DFT results

Within r²SCAN, AuLiSn [P6_3/mmc] is found to have a formation energy per atom of -0.43 eV per atom.
Within r2SCAN+rVV10, Al8As7N [F-43m] (remark: doubtful: it includes the strain energy of another functional's geometry) is found to have a formation energy per atom of -0.58 eV per atom.
AsSbSr3 [Pmmn] was studied in SCAN+rVV10, where its formation energy per atom equals -1.22 eV per atom.
Within OFR2, Zr4Te3Se5 [Cm] (remark: doubtful: it includes the strain energy of another functional's geometry) is found to have a formation energy per atom of -1.28 eV per atom.
Within HSE, IrN2RhSr2 [Pmmm] is found to have a formation energy per atom of -0.57 eV per atom.
Au2MgSc [P4/mmm] was studied in AM05, where its formation energy per atom equals -0.74 eV per atom.
Within r2SCAN+D3(BJ), S4SiTe [P2/m] is found to have a formation energy per atom of -0.27 eV per atom.
Within AM05, BaSrZn [F-43m] is found to have a formation energy per atom of 0.05 eV per atom.
AgBaBiS3 [P2_1/m] was studied in SCAN+rVV10 (remark: doubtful: it includes the strain energy of another functional's geometry), where its formation energy per atom equals -1.03 eV per atom.
Within GGA-PBEsol, CdHgZnSe3 [Pmm2] is found to have a formation energy per atom of -0.47 eV per atom.
Within r2SCAN+SOC, PtTi4 [R-3m] is found to have a formation energy per atom of -0.49 eV per atom.
Within GGA-PBEsol, CuSiAsO [R3m] is found to have a formation energy per atom of -0.60 eV per atom.
Ta2NbAu6 [R-3m] was studied in GGA-PBEsol, where its formation energy per atom equals -0.15 eV per atom.
Within AM05, IrMo2Rh [P4/mmm] is found to have a formation energy per atom of -0.26 eV per atom.
ordered HfAuIn0.75Ga0.25 [P-43m] was studied in MACE-MPA-0 (machine-learned potential), where its formation energy per atom equals -0.34 eV per atom.
Within r2SCAN+rVV10, Ag8Ni [I4/mmm] is found to have a formation energy per atom of 0.09 eV per atom.
Within GGA-PBEsol, AlCuHf [P-6m2] is found to have a formation energy per atom of -0.35 eV per atom.
Within MS-B86bl, AsAuCa [P6_3mc] (remark: doubtful) is found to have a formation energy per atom of -0.93 eV per atom.
Within GGA-PBEsol, AsCaLaTe [R3m] is found to have a formation energy per atom of -1.55 eV per atom.
Ba3Pb2SnS6 [C2] was studied in GAM, where its formation energy per atom equals -1.13 eV per atom.
Within r2SCAN+rVV10, CuTa2V3 [R-3m] is found to have a formation energy per atom of -0.02 eV per atom.
AlPt3 [P-6m2] was studied in HSE, where its formation energy per atom equals -0.61 eV per atom. As measured, AlPt3 (P4/mbm) has a formation enthalpy of -280 kJ/mol, or -0.7255 eV/atom (quoted from the de Boer 1988 and Pretorius 1991 compilations).
CHf3N3Ta [Pmm2] was studied in PET-OMAD-S (machine-learned potential), where its formation energy per atom equals -1.59 eV per atom.
Within GGA-PBEsol, H2HfTe [R3m] is found to have a formation energy per atom of -0.60 eV per atom.
Al2Bi2O7Sr [R32] was studied in MACE-MPA-0 (machine-learned potential), where its formation energy per atom equals -2.38 eV per atom.
Cl4Cs2Sr [I4/mmm] was studied in PET-OMat-S (machine-learned potential), where its formation energy per atom equals -2.37 eV per atom.
Within HSE, SrPtAs [P-6m2] (remark: doubtful: it includes the strain energy of another functional's geometry) is found to have a formation energy per atom of -1.15 eV per atom.
PdAuSb2 [P-3m1] was studied in AM05, where its formation energy per atom equals -0.27 eV per atom.
IrAsTe [P213] was studied in r²SCAN, where its formation energy per atom equals -0.51 eV per atom.
Within mBEEF, PdCoSi2 [P21] (remark: doubtful: it includes the strain energy of another functional's geometry) is found to have a formation energy per atom of -0.38 eV per atom.
Cl6LaRb3 [R-3] was studied in r2SCAN+D3(BJ)-ATM, where its formation energy per atom equals -2.50 eV per atom.
Within vdW-DF-cx, CaCdS4Zn2 [Amm2] (remark: doubtful: it includes the strain energy of another functional's geometry) is found to have a formation energy per atom of -1.04 eV per atom.